Computed values

| crystal | symmetry | system | measured | theory | V/N [Å³ per atom] |
|---|---|---|---|---|---|
| Gd2S3-type Sc2O3 | - | - | Sc2O3 (Ia-3): volume 11.80 Å³/atom (diffraction) | rigid-ion Morse (force field) | 11.2 |
| orthorhombic La-Hf-Sc-Ga compound La3HfSc2Ga6 | Cmmm | - | - | HSE06 | 22.4 |
| Al2O3 | P63/mmc | at 4 GPa | Al2O3 (R-3c) at ambient pressure: volume 8.48 Å³/atom (diffraction) | rigid-ion Morse (force field) | 8.6 |
| Zr5Ga | P4/mmm | - | - | HISS | 22.2 |